With MACE-MPA-0 (machine-learned potential), we obtain for austenite (iron) (remark: not the ground state) a volume of 10.3 Å³ per atom. Experiment gives it a volume of 11.58 Å³/atom (diffraction).

With LDA (VWN), we obtain for cubic LaTiO3 in Pm-3m a density of states within about 0.2 eV of the Fermi level of 0.399 states/eV per atom.

Calculations on rhombohedral ScZnInO4 in R3m (+0.75% (11-20) biaxial strain) with MACE-MPA-0 (machine-learned potential) yield an energy relative to the unstrained cell of 0.894 meV/atom and a mean in-plane stress, positive in tension of 1.455 GPa.

Calculations on rhombohedral PbLi6Sc in R-3m with LAK yield a calculated band gap of 0.00 eV.

With DFT-PBEsol, we obtain for tetragonal WGeSi in P4/mmm a density of states within about 0.2 eV of the Fermi level of 0.183 states/eV per atom.

Calculations on rutile germanium dioxide in P42/mnm (+2% (001) biaxial strain) with HSE06@PBE yield a calculated band gap of 2.82 eV. Experimentally, unstrained GeO2 (rutile, P42/mnm) has an optical gap of 5.35 eV (direct-allowed transition).

With PET-OMat-S (machine-learned potential), we obtain for a 2D sheet of germanium selenide (+3% in-plane biaxial strain) (remark: without LO-TO splitting) a highest zone-center phonon frequency of 237 cm⁻¹.

Calculations on TaAs in P-6m2 (+3% biaxial strain in the (0001) plane, other dimensions held) with DFT-PBE yield a calculated band gap of 0.00 eV.

Calculations on GaSBr in Pmmn (-2.4% uniaxial strain along [010]) with revPBE+D3 yield a calculated band gap of 1.38 eV.

Calculations on Ta4Ru2C3N3 in P-62m (-1.5% biaxial strain in the (10-10) plane) with PET-OMAD-S (machine-learned potential) yield an energy relative to the unstrained cell of 9.727 meV/atom and a mean in-plane stress, positive in tension of -10.19 GPa.

Calculations on CdMnSe2 in C2/m (-0.5% biaxial strain in the (010) plane) with DFT-PBEsol yield a net magnetic moment of 0.00 μB per atom.

With PBE+D3(BJ), we obtain for CuAlI3Br in Cm (at 1 GPa) a lattice constant a of 12.84 Å, a lattice constant b of 3.865 Å, a lattice constant c of 6.899 Å, a density of 5.439 g/cm³, a mean distance to the nearest neighbour of 2.650 Å and a longest distance from Cu to its first shell of neighbours of 2.809 Å.

With MACE-MPA-0 (machine-learned potential), we obtain for trigonal Ta4CN3 in P-3m1 a volume of 10.8 Å³ per atom.

Calculations on orthorhombic ordered Sn0.5Si0.5O2 in Cmmm (-3% biaxial strain in (001), no Poisson relaxation) with DFT-PBEsol (remark: without LO-TO splitting) yield a highest zone-center phonon frequency of 915 cm⁻¹.

Calculations on NaAgCl2 in P3m1 with DFT-PBE yield a volume of 22.6 Å³ per atom.

With MACE-MPA-0 (machine-learned potential), we obtain for orthorhombic lanthanum nickel carbide in Amm2 a formation energy of -0.33 eV per atom.

Calculations on rhombohedral BaHf3O6 in R32 with DFT-PBEsol yield a volume of 13.3 Å³ per atom.

With DFT-r2SCAN, we obtain for antiperovskite Na3OCl (+2% (001) biaxial strain) a volume of 18.4 Å³ per atom. Measurements on unstrained Na3OCl (Pm-3m) find a volume of 18.18 Å³/atom (diffraction).

With optB88-vdW, we obtain for TiSiC2 in R3m (remark: doubtful: it includes the strain energy of another functional's geometry) a formation energy of -0.21 eV per atom.

With MACE-MPA-0 (machine-learned potential), we obtain for orthorhombic Ge3ZrSn2O9 in Cmmm a lowest optical phonon at the zone centre (negative if imaginary) of -254.8 cm⁻¹.

Calculations on zinc-blende AlP in F-43m with DFT-PBE (remark: without LO-TO splitting) yield a highest zone-center phonon frequency of 428 cm⁻¹. When it is measured, the zone-centre TO phonon is 439.4 cm⁻¹ (zincblende, single crystal).

Calculations on Be12Pt in I4/mmm with DFT-PBE yield a density of states within about 0.4 eV of the Fermi level of 0.149 states/eV per atom.

Calculations on Sc3InO6 in R3 with DFT-PBEsol yield a formation energy of -3.10 eV per atom.

Calculations on trigonal ordered Sc0.5Al0.5N in P3m1 with DFT (LDA) yield a mean electronic relative permittivity of 5.940.